DFT results

Formula; Space group; Case; measured; Theory; Remark; Result
Al4Ga3InAs8; Pm; -; -; r²SCAN; -; "calculated widest band gap in the vicinity of the Fermi level 1.221 eV; calculated E_LUMO − E_HOMO 1.221 eV"
NiCo2Rb2S4; Fmmm; neutral cobalt vacancy defect, 36 atoms per supercell; -; HSE06; doubtful; calculated widest band gap in the vicinity of the Fermi level 1.389 eV
4H-SnS2; P63mc; -; band gap = 2.22 eV (4-layer polytype, optical absorption); HSE06+D3; -; "calculated widest band gap in the vicinity of the Fermi level 2.355 eV; calculated E_LUMO − E_HOMO 2.355 eV"
TiSn2O4; P42/mbc; tin-site palladium, 1-in-8 replacement; TiSn2O4 (P42/mbc): optical gap = 1.5 eV (roughly, the onset of the photovoltage, at an unstated temperature, by surface photovoltage spectroscopy, on a powder); revPBE0; doubtful; calculated widest band gap in the vicinity of the Fermi level 1.381 eV